Computed values

Formula; Space group; Case; Method; Remark; Result; observed
MgAu2SiS4; -; 2D slab; PBE; -; electron affinity 3.45 eV; -
FePdPt2; P4/mmm, #123; -; PET-OMat-S (machine-learned potential); "not the ground state; without LO-TO splitting"; maximum zone-center phonon frequency (no LO-TO splitting) 205 cm⁻¹; -
Ti2Nb2VN5; I4mm; +2% biaxial strain in the (100) plane; PBEsol; -; theoretical energy gap 0.00 eV; -
Sn2SSe3; -; sheet; LDA; doubtful; ionisation energy 6.18 eV; -
TiVSi2; Cmmm, #65; -; r2SCAN; -; density of states at the Fermi level 0.593 states/eV per atom; -
MgCdGe2P4; I-4; -1.2% biaxial strain in the (001) plane; PBEsol; -; "a 5.665 Å; lattice parameter c 10.87 Å; calculated density 3.864 g/cm^3; average nearest-neighbor distance 2.375 Å; minimum first-shell coordination distance d_min of Mg 2.507 Å; largest Mg–ligand distance in the first coordination shell 2.507 Å"; -
Ta11V2Fe6Co7; R-3m, #166; -; PBE; -; maximum local spin moment 1.450 μ_B; -
Sc; Fm-3m; -; PBEsol; -; "elastic modulus C44 35.39 GPa; ν (Hill average) 0.299; longitudinal sound speed in the polycrystalline material 5.262 km s⁻¹; transverse elastic wave velocity in the polycrystal 2.818 km s⁻¹; elastic-constant Debye temperature TD 326.8 K"; "Sc (P63/mmc): longitudinal speed of sound 5.57 km/s, transverse speed of sound 3.07 km/s; Sc (hcp, α, P63/mmc): Poisson's ratio 0.279 (298 K); Sc (phase not stated): Debye temperature 360 K (calorimetric, Debye fit near T/theta = 0.3)"
BaBPF10; P-62m, #189; +1% biaxial strain in the (0001) plane; PBE; -; electron effective mass 0.71 m₀; -
GaAlAsSb; R3m, #160; +2% biaxial strain in the (0001) plane; PBE+D3(BJ); -; softest optical mode frequency at q = 0 (negative if unstable) 53.18 cm⁻¹; -
VSnS3Se; P3m1, #156; -; r2SCAN; doubtful: it includes the strain energy of another functional's geometry; E_f -0.63 eV/atom; -
Hf3ZrSe8; C2/m, #12; +2% biaxial strain in the (100) plane; PBE+D3(BJ); -; "E_strain 7.886 meV atom⁻¹; avg. in-plane stress (+ = tension) 2.565 GPa"; -
hexagonal ZnSe; -; -; PW91; -; mean atomic volume 23.6 Å³ per atom; volume 22.39 Å³/atom (diffraction)
Ge3Si3N8; Pm, #6; -1.5% biaxial strain in the (001) plane; r2SCAN; doubtful; harmonic mean of the directional hole effective masses 8.353 m₀; -
W4Mo3; C2/m; -0.75% uniaxial strain along [001]; EAM (force field); -; mean atomic volume 15.8 Å³ per atom; -
Al2PAs; P3m1, #156; +3.6% shear strain between [0001] and [1-100]; PBEsol+D3(BJ)-ATM; doubtful; electron effective mass 0.35 m₀; -
Ge7Si3; R3m, #160; -; PBEsol; doubtful: it includes the strain energy of another functional's geometry; E_f 0.02 eV/atom; -
LaLuGa2O6; I-42m, #121; -; SevenNet-l3i5 (machine-learned potential); without LO-TO splitting; maximum zone-center phonon frequency (no LO-TO splitting) 704 cm⁻¹; -
Cs4BiTaCl12; R-3m, #166; -; r2SCAN+D3(BJ)-ATM; doubtful: the result may have an error that comes from the set-up or the analysis; electron effective mass 3.93 m₀; -
NbP; I41md, #109; -0.8% biaxial strain in the (001) plane; PBEsol; -; "E_strain 2.412 meV atom⁻¹; avg. in-plane stress (+ = tension) -3.005 GPa"; -
W2Mo2SeS7; Cm, #8; -; PBE+D3(BJ); -; E_f -0.94 eV/atom; -
Mn; Fmmm, #69; at 15 GPa; PBE; -; "density of states N(E) averaged over approximately EF ± 0.4 eV 1.693 states/eV per atom; maximum local spin moment 1.086 μ_B"; Mn (γ) at ambient pressure: ordered moment 2.4 μB (for Mn, antiferromagnetic)
MoSiC2; P3m1, #156; +0.75% biaxial strain in the (0001) plane; PET-OMat-S (machine-learned potential); -; "E_strain 1.441 meV atom⁻¹; avg. in-plane stress (+ = tension) 2.579 GPa"; -
Zn2SSe; I212121, #24; -; HSE06@PBE; -; theoretical energy gap 2.79 eV; -
InGaTe2; I222, #23; +1.2% biaxial strain in the (001) plane; PBEsol; -; "largest In–ligand distance in the first coordination shell 3.500 Å; strain along the (001) plane normal -0.906 %"; -
MgZr2O5; Cmcm, #63; at 5 GPa; MACE-MPA-0 (machine-learned potential); -; mean atomic volume 13.5 Å³ per atom; -
MnP-type PdSi; -; -; PBEsol; -; E_f -0.62 eV/atom; formation enthalpy -57.8 kJ/mol
TaWMo2S8; P3m1, #156; -; GFN1-xTB (tight binding); -; mean atomic volume 17.3 Å³ per atom; -
Nb4AsP3; C2, #5; -3% uniaxial strain along [010], other dimensions held; PBE; -; "E_strain 13.00 meV atom⁻¹; σ (uniaxial, tension positive) -8.348 GPa"; -
InMnF3; R3m, #160; -; PBE; -; electron effective mass 0.44 m₀; -
PtPd3Si4; Pm, #6; -; PBE; -; E_f -0.57 eV/atom; -
Sr2TiNbO6; I4/m, #87; -; BLYP; -; density of states N(E) averaged over approximately EF ± 0.2 eV 0.246 states/eV per atom; -